Simulation summary

| Formula | Symmetry | System | Theory | Result | experiment |
|---|---|---|---|---|---|
| CrP | - | (100) film, about 8 Å thick | DFT-r2SCAN | density of states within about 0.2 eV of the Fermi energy 0.928 states/eV per atom | - |
| Pt$_2$Si | I4/mmm, #139 | (1 0 0)-oriented surface, 9.9 Å film | revPBE | electron work function 4.90 eV | Pt2Si (I4/mmm): work function 5.17 eV (photoemission in ultrahigh vacuum) |